Within r2SCAN+rVV10, La5AlTe4 (I4/m, no. 87) is found to have a shear modulus of elasticity of 29 GPa and a Young's modulus of elasticity of 74 GPa.
Mg4VO5 (I4/m, no. 87) was studied in HSE, where its calculated band-gap energy equals 3.33 eV.
Within r²SCAN, Cr2TiSe4 (C2/m, no. 12) is found to have a ΔE_f of -1.01 eV/atom.
Within r²SCAN, CaTi63 (Fmm2, no. 42) is found to have a calculated band-gap energy of 0.00 eV.
Experiment gives FeGe (P213) a volume of 12.89 Å³/atom (diffraction). kagome iron germanide was studied in r²SCAN, where its average volume per atom equals 14.6 A^3/atom.
KBiGeTe3 (P3m1, no. 156) was studied in r²SCAN, where its ΔE_f equals -0.47 eV/atom.
Within r²SCAN, Nb8FeRh23 (P4/mmm, no. 123) is found to have a K_0 of 267 GPa.
Within r²SCAN, Sc5Mo2 (I4/mmm, no. 139) is found to have a calculated band-gap energy of 0.00 eV.
Within r²SCAN, ScTaC (P-3m1) is found to have a K_0 of 146 GPa.
ScTiO (P4/nmm, no. 129) was studied in r2SCAN+rVV10, where its site magnetic moment (max.) equals 0.58 Bohr magnetons, its spontaneous magnetization equals 0.00 T, its abs(P(E_F)) equals 0.00 % and its min(E_non-FM) − E_FM equals -32 meV per magnetic atom.
Within r²SCAN, CuNbO3 (C2/m, no. 12) is found to have an electron polaron level below the CBM of 0.53 eV, a self-trapping energy E_ST for electrons of 0.23 eV and a Cu-site electron polaron level below the conduction band edge of 0.00 eV.
P-site Si (Si_{P}) in Al2BiP (I-42d, no. 122) was studied in the study of a defect (r2SCAN+rVV10, against HSE06's band edges), where its formation energy of the defect with the Fermi level at mid-gap, under growth conditions that favour it equals 0.56 eV.
Sr3TiVO7 (I4mm) was studied in r2SCAN+U, where its average volume per atom equals 12.8 A^3/atom.
Sr7MnAl16Si16O64 (P-3, no. 147) was studied in r²SCAN (remark: the magnetic order is undecided), where its magnetic moment per atom equals 0.05 μB per atom.
In experiments on BiPdTe (P213), the band gap is 0 eV (cobaltite type, a metal, no gap). Within HSE, BiPdTe (P2_13, no. 198) is found to have a calculated band-gap energy of 0.00 eV.
LaIr4In6 (P-6m2, no. 187) (slab: large) was studied in RPBE (remark: +0.31 eV and +0.21 eV on other faces), where its N adsorption energy (RPBE) equals -0.56 eV.